Calculated properties

At the AM05 level, AgAlSe2 (space group P-4m2) shows a theoretical band gap of 0.93 eV. When AgAlSe2 (I-42d) is measured, the band gap is 2.55 eV.
According to DFT-HSE06, BiFePb$_2$O$_6$ (space group Fm$\bar{3}$m) (remark: doubtful) has a theoretical band gap of 1.22 eV.
At the DFT-PBEsol level, TiSiSe (space group P4/nmm) shows a theoretical band gap of 0.00 eV.
According to B1WC, Ga$_3$InP$_2$As$_2$ (space group P3m1) has a theoretical band gap of 1.40 eV.